Computed values

Formula; Space group; System; expt.; Theory; Result
AlGe3V8O16; P-4m2; -; -; r2SCAN meta-GGA; "maximum local moment m_max 2.00 μB; magnetisation μ0M 0.00 T; spin polarization ratio at the Fermi energy (absolute value) 0.00 %; FM stabilisation energy against the most favourable competing order -301 meV per magnetic atom"
Zn₃Ga₄Ge₃N₁₀; No. 1; -; -; HSE06 hybrid DFT; "theoretical lowest direct bandgap 3.16 eV; theoretical band gap with SOC 3.15 eV; density 6.09 g/cm^3; signed distance to the hull of all other phases (positive above) 5 meV atom⁻¹"
RbCdBrCl2; P4/mbm; -; -; r²SCAN+rVV10; net magnetic moment μ 0.00 Bohr magnetons per atom
RbHf₂N₃; No. 164; neutral V_N; -; r2SCAN meta-GGA; net moment change per monovacancy (ΔM_vac) 0.00 μB
ScAl₇O₁₂; No. 7; -; -; r2SCAN meta-GGA; "density 3.99 g/cm^3; signed distance to the hull of all other phases (positive above) 43 meV atom⁻¹; E_coh 6.50 eV atom⁻¹"
MgZr₃N₄; No. 194; -; -; r2SCAN meta-GGA; bulk modulus 220 GPa
La2Ni2O5; C2/c; interstitial O; -; r²SCAN+U; "interstitial oxygen binding energy 1.69 eV; excess volume of the cell with one added O atom over the pristine cell 4.1 Å3; change in total magnetic moment of the cell on adding one O atom 0.00 μB; magnitude of the volume change on inserting one O atom 4.1 Å3"
K₂SrSi₂O₆; No. 12; -; -; r2SCAN meta-GGA; net magnetic moment μ 0.00 Bohr magnetons per atom
LaTaO₄ (lanthanum tantalate); No. 36; -; LaTaO4 (monoclinic P21/c): electronic permittivity 4.63 (ceramic, 300 K, infrared reflectivity fit); r2SCAN meta-GGA; "ε∞ 4.69; wavenumber of the lowest optical phonon at the Γ point 54 cm^-1; highest zone-centre vibrational frequency including the LO shift 851 cm^-1; average frequency of the IR-active modes 120 cm^-1"
GdO (gadolinium monoxide); No. 156; -; -; r²SCAN+rVV10; "modulus of rigidity (G) 35 GPa; E-modulus 94 GPa"
NbC (niobium monocarbide); No. 187; spin-restricted; NbC (phase not stated): band gap 0 eV (a metal, no gap); r2SCAN meta-GGA; theoretical band gap 0.00 eV
Ag3Sn5P6; I-43m; -; -; r2SCAN meta-GGA; net magnetic moment μ 0.00 Bohr magnetons per atom
LuCuSe₂(201) surface; No. 12; -; -; r2SCAN meta-GGA; surface energy 0.36 J m-2
Y₂(AsO₄)(PO₄); No. 119; -; -; DD-r²SCANH with spin-orbit coupling; offset of the lowest direct gap above the band gap computed with DD-r²SCANH 0.00 eV
CsLi₂Bi; No. 59; -; -; r²SCAN+rVV10; net magnetic moment μ 0.00 Bohr magnetons per atom
FeBe; No. 123; -; -; r2SCAN meta-GGA; E_form -0.10 eV atom⁻¹
Cs₂MgSiTe₄; No. 121; -; -; r²SCAN+rVV10; theoretical band gap 1.81 eV
GdPaHf₆O₁₆; No. 1; -; -; r2SCAN meta-GGA; "density 9.78 g/cm^3; signed distance to the hull of all other phases (positive above) 50 meV atom⁻¹; E_coh 7.71 eV atom⁻¹"
TiZnGa₂; No. 123; Hᵢ; -; r2SCAN meta-GGA; "interstitial hydrogen binding energy -1.03 eV; excess volume of the cell with one added H atom over the pristine cell 3.4 Å3; change in total magnetic moment of the cell on adding one H atom 0.00 μB"
Zr₂AgH₃(001) surface; No. 129; -; -; r2SCAN meta-GGA; electron work function 3.95 eV
MgTa₂O₆ (magnesium tantalate); No. 60; (111)-oriented surface; -; r2SCAN meta-GGA; surface energy 0.83 J m-2
LiCoC₄O₄; No. 215; -; -; r2SCAN meta-GGA; net magnetic moment μ 0.00 Bohr magnetons per atom
PbF₃(010) surface; No. 11; -; -; HSE06, as a correction to r²SCAN+rVV10; "E_vac − E_VBM (HSE06) 9.40 eV; HSE06 electron affinity of the most stable surface 6.02 eV"
Pb₂InTe₂I(010) surface; No. 63; -; -; r2SCAN meta-GGA; ionization potential (IP) 4.13 eV